Simulation summary

TaNbC2 in P-6m2, at 10 GPa by HSE06 → volume 11 Å³ per atom
CO2-III in Cmce, at 4 GPa by rev-vdW-DF2 → volume 12 Å³ per atom; vs measured: CO2 (Pa-3) at ambient pressure: volume 14.82 Å³/atom (150 K, diffraction)
CdI2-type HfSe$_2$ by rev-vdW-DF2 → volume 25 Å³ per atom
SrNiO$_3$ in P6$_3$mc by HSE06 → volume 12 Å³ per atom
Mg$_2$PN$_3$ in Cmc2$_1$, +1.5% axial strain in the [001] direction by N12 → volume 11 Å³ per atom; vs measured: unstrained Mg2PN3 (Cmc21): volume 10.87 Å³/atom (diffraction)
Nb$_3$TiSi$_2$Sn$_2$ in P$\bar{6}$m2 by r²SCAN → volume 19 Å³ per atom
Co$_3$PtCu$_3$ in Imm2 by PBEsol → volume 12 Å³ per atom
Gd$_2$Ni$_8$SnGe in Immm by PET-OMat-S (machine-learned potential) → volume 15 Å³ per atom
Sb$_3$Ga$_3$N$_5$As in P3m1, pressurized to 1 GPa by rev-vdW-DF2 → volume 17 Å³ per atom
Sr$_2$Ti$_2$O$_5$ in P4/mmm by HSE12s → volume 13 Å³ per atom
In4GaN5 in I-4, -1.2% biaxial strain in the (001) plane by r2SCAN+D4 → volume 14 Å³ per atom
PbO2 in I41/amd by PBEsol → volume 16 Å³ per atom; vs measured: PbO2 (P42/mnm): volume 13.87 Å³/atom (diffraction)